| Crystal | Symmetry | Case | Theory | Result | lab value |
|---|---|---|---|---|---|
| K2HfAs2 | No. 72 | - | r²SCAN+rVV10 | ρ_calc 4.09 g/cm³; signed distance to the hull of all other phases (positive above) 24 meV atom⁻¹; cohesive energy 3.75 eV per atom | - |
| Ba2SrIrO6 | Fm-3m | - | DFT (r2SCAN) | volume per atom 15.7 A^3/atom | Ba2SrIrO6 (R-3m): volume 15.63 Å³/atom (298 K, diffraction) |
| CaIBr | No. 14 | - | DFT (PBE) | calculated energy band gap 4.29 eV | - |
| Ca2MnTe3 | No. 164 | - | DFT (r2SCAN) | E_form -1.42 eV per atom | - |
| BaCrTeO6 | No. 9 | - | r²SCAN+U | magnetic moment per atom 0.00 μB/atom | - |
| K3AgAu2Sb2 | No. 12 | - | DFT (r2SCAN) | volume per atom 30.7 A^3/atom | - |
| HgTeS3 | No. 62 | - | r²SCAN+rVV10 | ρ_calc 5.89 g/cm³; signed distance to the hull of all other phases (positive above) 80 meV atom⁻¹; cohesive energy 2.51 eV per atom | - |
| SrFeF6 | No. 12 | - | r²SCAN+U | magnetic moment per atom 0.50 μB/atom | - |
| Pd2AlSi | No. 4 | - | DFT (r2SCAN) | bulk modulus 172 GPa | - |
| Rb2NaTlF6 | No. 225 | - | r²SCAN0 | E_form -2.71 eV per atom | - |
| LaAcUO6 | No. 156 | - | DFT (r2SCAN) | E_form -3.64 eV per atom | - |
| LaWN3 | No. 15 | - | hybrid DFT (HSE06) | calculated energy band gap 2.70 eV | LaWN3 (R3c): band gap 1.2 eV (powder) |
| Rb3Sb7 | No. 146 | - | r²SCAN+rVV10 | ρ_calc 3.84 g/cm³; cohesive energy 2.46 eV per atom | - |
| Cs2NiAs2 | No. 63 | temperature: 300, doping: 20 | a constant relaxation time in r²SCAN with spin-orbit coupling | Seebeck coefficient at 300 K and an electron concentration of 10²⁰ cm⁻³ in the constant relaxation time approximation -201 uV/K; thermopower at 300 K for hole doping of 10²⁰ cm⁻³ within the constant scattering time approximation 301 uV/K | - |
| OsBi4Br2 | C2/m | - | r²SCAN+rVV10 | E_form -0.22 eV per atom | - |
| Li2SrSn | No. 225 | - | DFT (r2SCAN) | E_form -0.55 eV per atom | - |